Calculated properties

- MgZn2O3 in I-4m2, under biaxial strain of -2.4% in the (001) plane: vdW-DF-C09 lowest optical phonon at the zone centre (negative if imaginary) 119.2 cm⁻¹
- Al2PAs in R3m, [0001]–[1-100] shear strain: +3.6%: PBEsol lowest optical phonon at the zone centre (negative if imaginary) 83.29 cm⁻¹, mean electronic relative permittivity 8.928
- germanium carbide (GeC) in Pnnm, using the SiC cell parameters: PBEsol lowest optical phonon at the zone centre (negative if imaginary) 115.7 cm⁻¹
- AuPdSi2 in Cmcm: PET-OMat-S (machine-learned potential) (remark: doubtful: it relaxed to a cell whose proportions differ from the given one's by over 8%) lowest optical phonon at the zone centre (negative if imaginary) -70.46 cm⁻¹
- Pb2SbNbO6 in Amm2: PBEsol lowest optical phonon at the zone centre (negative if imaginary) -234.9 cm⁻¹
- GeSSe in P3m1, +1% uniaxial strain along [1-100]: PET-MAD-S 1.6+D3(BJ) (machine-learned potential) lowest optical phonon at the zone centre (negative if imaginary) 136.3 cm⁻¹
- Ti5C2N3 in R-3m: MACE-MPA-0 (machine-learned potential) lowest optical phonon at the zone centre (negative if imaginary) 132.0 cm⁻¹
- TiTa2NbCo8 in P3m1: SevenNet-l3i5 (machine-learned potential) lowest optical phonon at the zone centre (negative if imaginary) 64.94 cm⁻¹
- GaAlN2 in P3m1, +2% uniaxial strain along [0001]: PBEsol lowest optical phonon at the zone centre (negative if imaginary) 114.8 cm⁻¹, mean electronic relative permittivity 5.193, long-wavelength refractive index (mean over directions) 2.279, birefringence (extraordinary less ordinary index) 0.057; vs observed: Al0.5Ga0.5N (alloy, P63mc): electronic permittivity 4.4 (film, in the basal plane, infrared ellipsometry)
- ScTiSO6 in P312: MACE-MPA-0 (machine-learned potential) lowest optical phonon at the zone centre (negative if imaginary) 139.7 cm⁻¹
- Mg2Zn3O5 in R3m: rigid-ion Morse (force field) lowest optical phonon at the zone centre (negative if imaginary) 54.03 cm⁻¹
- Ag2PbHfS4 in C2/m: PET-OMat-S (machine-learned potential) lowest optical phonon at the zone centre (negative if imaginary) 34.33 cm⁻¹
- ZrPtSi in F-43m: PET-MAD-S 1.6+D3(BJ) (machine-learned potential) lowest optical phonon at the zone centre (negative if imaginary) 222.4 cm⁻¹
- InBiTe in P3m1: PET-OMAD-S (machine-learned potential) lowest optical phonon at the zone centre (negative if imaginary) 22.70 cm⁻¹
- cubic ReO3 in Pm-3m, +2% uniaxial strain along [001]: PBE lowest optical phonon at the zone centre (negative if imaginary) 296.3 cm⁻¹
- Ca3BeF8 in Cmmm: PBE lowest optical phonon at the zone centre (negative if imaginary) -218.9 cm⁻¹
- MoNi2Al in Fm-3m: LDA lowest optical phonon at the zone centre (negative if imaginary) 143.6 cm⁻¹
- ThAu2Al2 in P4/nmm, (110) plane strained biaxially by +1.5%, remaining dimensions unchanged: r²SCAN lowest optical phonon at the zone centre (negative if imaginary) 53.22 cm⁻¹
- TaVN2 in Pmm2, -3% [100] uniaxial strain, lateral dimensions fixed: PET-OMAD-S (machine-learned potential) lowest optical phonon at the zone centre (negative if imaginary) 243.5 cm⁻¹
- FeCoPdNi in Pmmm: SevenNet-0 (machine-learned potential) lowest optical phonon at the zone centre (negative if imaginary) 103.5 cm⁻¹
- W2C in Pbcn, +1.6% uniaxial strain along [001], other dimensions held: PBEsol lowest optical phonon at the zone centre (negative if imaginary) 97.81 cm⁻¹
- 4H-germanium: GFN1-xTB (tight binding) lowest optical phonon at the zone centre (negative if imaginary) 41.65 cm⁻¹
- LiScS2 in R-3m, (0001) plane strained biaxially by -3%, remaining dimensions unchanged: PBEsol lowest optical phonon at the zone centre (negative if imaginary) 215.3 cm⁻¹, mean electronic relative permittivity 7.614
- Al2AsSb in R3m, under biaxial strain of +1% in the (11-20) plane: CHGNet 0.3.0 (machine-learned potential) lowest optical phonon at the zone centre (negative if imaginary) 43.58 cm⁻¹